Calculated properties

* orthorhombic Ba2BiInSe5 in Cmc21, orthorhombic, titanium incorporated on the bismuth sublattice (Ti_Bi), doped with 25% titanium: DD-r2SCANH calculated widest gap near the Fermi level 1.676 eV, calculated gap between filled and empty levels 1.676 eV, net spin moment of the cell 1 μB, largest spin moment on one atom 0.913 μB; vs measured: undoped Ba2BiInSe5 (Cmc21): optical gap 1.4 eV (powder, 298 K, diffuse reflectance)
* layered perovskite strontium orthotitanate, tellurium incorporated on the titanium sublattice (Te_Ti), 1-in-5 replacement: DFT (PBEsol) calculated widest gap near the Fermi level 1.570 eV, calculated gap between filled and empty levels 0.770 eV; vs measured: undoped Sr2TiO4 (Ruddlesden-Popper n=1 layered perovskite, tetragonal, I4/mmm): band gap 3.33 eV (powder, UV-Vis diffuse reflectance)
* tetragonal Ge2SiN4 in I41/amd, tetragonal, indium incorporated on the germanium sublattice (In_Ge), 1-in-8 replacement: DFT (PBEsol) calculated widest gap near the Fermi level 0.995 eV, calculated gap between filled and empty levels 0.000 eV
* spinel Sc2ZnO4, indium incorporated on the zinc sublattice (In_Zn), 1-in-4 replacement: DD-PBE0 calculated widest gap near the Fermi level 3.589 eV, calculated gap between filled and empty levels 0.000 eV
* tetragonal CaRuO4 in I41, tetragonal, neutral calcium self-interstitial (Ca_i), supercell of 24 atoms: HSE06 hybrid DFT calculated widest gap near the Fermi level 0.861 eV, calculated gap between filled and empty levels 0.000 eV, net spin moment of the cell 2 μB, largest spin moment on one atom 0.929 μB
* normal spinel magnesium aluminum oxide: r2SCAN+rVV10 calculated widest gap near the Fermi level 6.138 eV, calculated gap between filled and empty levels 6.138 eV
* tetragonal Tl6SI4 in P4/mnc, tetragonal, neutral thallium-site vacancy (V_Tl) (site 1 of 2), supercell of 44 atoms: DD-r2SCANH calculated widest gap near the Fermi level 2.123 eV, largest spin moment on one atom 0.183 μB; vs measured: undoped Tl6SI4 (P4/mnc): band gap 2.04 eV (direct)
* K2H2AlOF5 in Cmcm, Pb substituting for Al, 1 in 4: DD-r2SCANH (remark: doubtful) calculated widest gap near the Fermi level 4.840 eV
* perovskite rubidium calcium hydride, yttrium incorporated on the calcium sublattice (Y_Ca), doped with 7.14% yttrium: DFT (PBEsol) calculated widest gap near the Fermi level 2.826 eV, calculated gap between filled and empty levels 0.000 eV
* β-H3Fe2O3Cl, copper incorporated on the iron sublattice (Cu_Fe) (4-fold site), 1-in-8 replacement: HSE06 hybrid DFT (remark: doubtful) calculated widest gap near the Fermi level 2.116 eV
* TaN in I41md: HSE06 hybrid DFT calculated widest gap near the Fermi level 1.013 eV, calculated gap between filled and empty levels 1.013 eV; vs measured: TaN (ε, hexagonal, P-62m): band gap 0 eV (a metal, no gap)
* trigonal AlBN2 in P3m1, trigonal: PBEsol+D3(BJ) calculated widest gap near the Fermi level 4.136 eV, calculated gap between filled and empty levels 4.136 eV